Calculated properties

We ran PBEsol on Al$_{3}$GaN$_{3}$As (space group Pm) (uniaxially strained by +1.6% along [100], zero transverse strain) and found that its DOS within ~0.2 eV of E$_{F}$ is 0.078 states/eV per atom, its energy difference ΔE with respect to the unstrained lattice is 2.762 meV/atom and its stress along the uniaxial loading direction (positive for tension) is 4.182 GPa.
We ran MEAM (force field) on α-PtTi (remark: without LO-TO splitting) and found that its highest Γ-point phonon frequency is 302 cm^-1.
When CuPtCo (space group Imm2) is calculated with HSE06 (remark: without LO-TO splitting), the highest Γ-point phonon frequency is 225 cm^-1.
When SnSTe (space group P$\bar{3}$m1) is calculated with rVV10, the DOS within ~0.2 eV of E$_{F}$ is 0.417 states/eV per atom.
We ran SevenNet-0 (machine-learned potential) on Pt$_{3}$NiRu$_{4}$P$_{4}$ (space group P$\bar{4}$3m) and found that its compression modulus is 248 GPa.
In the lab, unstrained PtSi (B31, Pnma) shows a band gap of 0 eV (a metal, no gap). We ran LDA on orthorhombic platinum silicide (space group Pnma) (under uniaxial strain of +2% in the [001] direction) and found that its theoretical bandgap is 0.00 eV.
When InCdCsBr$_{2}$Cl$_{4}$ (space group C2) is calculated with r2SCAN (remark: without LO-TO splitting), the highest Γ-point phonon frequency is 259 cm^-1.
When TaLaCa$_{2}$O$_{6}$ (space group C2/m) is calculated with HSE06, the enthalpy of formation is -3.21 eV/atom.
When ScIn$_{2}$AsS$_{3}$ (space group Cm) is calculated with PBEsol, the enthalpy of formation is -0.74 eV/atom.
When CoW$_{2}$ (space group Cmmm) is calculated with r2SCAN, the lowest zone-center optical phonon frequency (negative if imaginary) is 95.18 cm^-1.
We ran PET-OMat-S (machine-learned potential) on NbIr4 (space group I4/m) and found that its enthalpy of formation is -0.33 eV/atom.
We ran optB88-vdW on AlSiS (space group R$\bar{3}$m) (pressure: 2 GPa) and found that its cell volume per atom is 21.2 Å³/atom.
Experiment gives unstrained Ca2CuO3 (Immm) a band gap of 1.7 eV (electron spectroscopy). We ran optB88-vdW on Ca$_{2}$CuO$_{3}$ (dicalcium cuprate) (space group Immm) (under uniaxial strain of -3% in the [100] direction) and found that its theoretical bandgap is 0.00 eV.
When Nb2S5 (space group P21/m) is calculated with evGW0@r2SCAN, the theoretical bandgap is 1.32 eV.
When ordered Cs$_{0.5}$Na$_{0.5}$H (space group R3m) is calculated with mBEEF, the cell volume per atom is 23.2 Å³/atom.
We ran r2SCAN on LaCN2F (space group Cmcm) and found that its cell volume per atom is 13.3 Å³/atom.
We ran SevenNet-l3i5 (machine-learned potential) on Cu$_{2}$SiS$_{3}$ (space group Cmc2$_{1}$) ((001) biaxial strain, ε = -1%) (remark: without LO-TO splitting) and found that its highest Γ-point phonon frequency is 529 cm^-1.
In experiments on C2HgN2S2 (C2/m), the highest zone-centre phonon is 2112 cm⁻¹ (Raman spectroscopy). We ran r2SCAN+D3(BJ) on C$_{2}$HgN$_{2}$S$_{2}$ (space group P2$_{1}$/c) (remark: without LO-TO splitting) and found that its highest Γ-point phonon frequency is 2191 cm^-1.
We ran r2SCAN on Ba2Y2Ag2S4TeSe (space group Amm2) and found that its highest phonon frequency at q = 0 for the cell used in the calculation is 270.0 cm^-1.
In the lab, SrO2 (I4/mmm) shows a highest zone-centre phonon of 865 cm⁻¹ (powder, Raman). We ran HISS on SrO$_{2}$ (strontium peroxide) (space group Immm) (remark: without LO-TO splitting) and found that its highest Γ-point phonon frequency is 1004 cm^-1.
We ran MS2 on Ir$_{2}$Ta$_{2}$La (space group I4/mmm) and found that its DOS within ~0.2 eV of E$_{F}$ is 0.632 states/eV per atom.
When Sr$_{2}$BaSb$_{2}$ (space group P$\bar{3}$m1) is calculated with PBEsol, the effective mass of electrons is 0.39 mₑ.
We ran r2SCAN+rVV10+SOC on Nb$_{3}$S$_{2}$ (space group I4/mmm) and found that its theoretical bandgap is 0.00 eV.
When HfTi2Zn (space group P4/mmm) is calculated with PBEsol, the polycrystalline transverse sound velocity is 2.431 km/s and the θ$_{D}$^el is 314.1 K.